Simulation summary

crystal & space group & lab value & functional & volume [Å³/atom] \\
\hline
In$_{9}$Nb & P4/nmm, tetragonal & - & DFT-r2SCAN & 25.1 \\
Be$_{2}$Zn$_{3}$O$_{5}$ & P2$_{1}$, monoclinic & - & DFT-PBE & 9.8 \\
Mn3Cr2S6 & C2/m & - & r2SCAN+rVV10 & 17.2 \\
alpha-sodium vanadium trioxide & C2/c, monoclinic & NaVO3 (Cc): volume 13.74 Å³/atom (diffraction) & DFT-r2SCAN & 13.8 \\